DFT results

## FePt₀.₇₅Pd₀.₂₅ (P4/mmm), random solid solution
r2SCAN results
heat of formation: -0.29 eV/atom

## altaite (PbTe)
r²SCAN+rVV10 results
heat of formation: -0.49 eV/atom
measured: formation enthalpy = -70.6 kJ/mol, or -0.366 eV per atom (at 298 K)

## CoAl₀.₅Ga₀.₅ (Pm3̄m), random solid solution
r2SCAN results
heat of formation: -0.36 eV/atom

## ZnSn₀.₇₅Ge₀.₂₅P₂ (I4̄2d), random solid solution
r2SCAN results
heat of formation: -0.27 eV/atom

## Ni₁.₁₆₇Zn₁.₈₃₃V₂O₈ (Cmce), random solid solution
r²SCAN+U results
heat of formation: -2.01 eV/atom

## TlPaI₆ (thallium protactinium iodide) (C2/m)
r²SCAN+rVV10 results
heat of formation: -0.96 eV/atom

## spinel Ni₃O₄
r2SCAN results
heat of formation: -1.13 eV/atom

## AgCuCdSiS₄ (Pmn2₁), random solid solution
r2SCAN results
heat of formation: -0.60 eV/atom

## GdV0.5Fe0.5O3 (Pnma), random alloy
r²SCAN+U results
heat of formation: -3.02 eV/atom

## Ba₂BiInO₆ (barium bismuth indium oxide) (Fm3̄m)
r2SCAN results
heat of formation: -2.14 eV/atom

## CaO (calcium oxide)
r2SCAN results
heat of formation: -3.22 eV/atom
measured: formation enthalpy = -635.1 kJ/mol, or -3.291 eV/atom (cubic, 298 K)

## Al₀.₉₃₃Ru₀.₀₆₇P (F4̄3m), random solid solution
r2SCAN results
heat of formation: -0.67 eV/atom

## In2AsP (I-42d)
r²SCAN+rVV10 results
heat of formation: -0.35 eV/atom

## Cd₀.₆₃₆Mg₀.₃₆₄Se (P6₃mc), random solid solution
r²SCAN+rVV10 results
heat of formation: -0.99 eV/atom

## AgGa₀.₇₃₃In₀.₂₆₇O₂ (R3̄m), random solid solution
r2SCAN results
heat of formation: -1.36 eV/atom

## AgHg2AlTe4 (I-42m)
r²SCAN+rVV10 results
heat of formation: -0.28 eV/atom